Computed values

| crystal | symmetry | system | functional | remark | result | expt. |
|---|---|---|---|---|---|---|
| Sc2Al | - | (10-10) film, about 13 Å thick, with Li for the outermost Sc | PBEsol | - | density of states within about 0.2 eV of the Fermi energy 1.142 states/eV per atom | - |
| CaCo2P2 | I4/mmm | - | LDA | - | density of states within about 0.2 eV of the Fermi energy 0.566 states/eV per atom; near-EF spin polarization 25.23 %; largest local spin magnetic moment μ_spin 0.535 Bohr magnetons | ordered moment = 0.32 μB (collapsed tetragonal, powder, for Co, neutron diffraction) |
| ThCu2Si2 | P4/nmm | (100) surface, 4.1 Å film | r²SCAN+SOC | doubtful | density of states within about 0.2 eV of the Fermi energy 0.571 states/eV per atom | - |
| NiAl | - | (110) film, roughly 14 Å in thickness, outermost Al sites occupied by Fe | LDA | - | density of states within about 0.2 eV of the Fermi energy 0.703 states/eV per atom; near-EF spin polarization -40.10 %; largest local spin magnetic moment μ_spin 2.928 Bohr magnetons | - |
| NbWO4 | Cmmm, no. 65 | (010) surface, film 14.1 angstroms in thickness | RPBE | - | density of states within about 0.2 eV of the Fermi energy 0.488 states/eV per atom | - |
| Al2Cu | Pmmm, no. 47 | - | MS2 | - | density of states within about 0.2 eV of the Fermi energy 0.290 states/eV per atom | - |
| TaAsCl | R3m, no. 160 | sheet, layer number N = 1 | r2SCAN | - | density of states within about 0.2 eV of the Fermi energy 0.444 states/eV per atom | - |
| alpha-Ca | - | (110) surface, film 7.8 angstroms in thickness | PBEsol | - | density of states within about 0.2 eV of the Fermi energy 1.285 states/eV per atom | - |
| Hf5TiC6 | C2/m | (100) surface, 14.5 Å film | PBE | - | density of states within about 0.2 eV of the Fermi energy 0.249 states/eV per atom | - |
| WMo3N4 | P-6m2, no. 187 | (11-20) surface, film 4.3 angstroms in thickness | PBE | - | density of states within about 0.2 eV of the Fermi energy 0.473 states/eV per atom | - |
| B20 MnSi | - | (001) surface, film 8.9 angstroms in thickness | PBEsol | - | density of states within about 0.2 eV of the Fermi energy 0.567 states/eV per atom; near-EF spin polarization -38.51 %; largest local spin magnetic moment μ_spin 2.553 Bohr magnetons | - |
| Pb2CGe | R3m, no. 160 | - | PBEsol | - | density of states within about 0.2 eV of the Fermi energy 0.263 states/eV per atom; average vF 5.626 10⁵ m/s | - |
| Ru2HgSi | P4/mmm | (110) surface, 6.2 Å film | PBE | - | density of states within about 0.2 eV of the Fermi energy 1.054 states/eV per atom | - |
| MoPt2-type VNi2 | - | - | revPBE | - | density of states within about 0.2 eV of the Fermi energy 0.849 states/eV per atom; average vF 3.503 10⁵ m/s | - |
| ReCoB | - | (100) film, about 8 Å thick | PBE | - | density of states within about 0.2 eV of the Fermi energy 0.845 states/eV per atom | - |
| L10 NiMn | P4/mmm | - | PBE | - | density of states within about 0.2 eV of the Fermi energy 0.716 states/eV per atom; average vF 3.379 10⁵ m/s; near-EF spin polarization -61.25 %; largest local spin magnetic moment μ_spin 3.535 Bohr magnetons | - |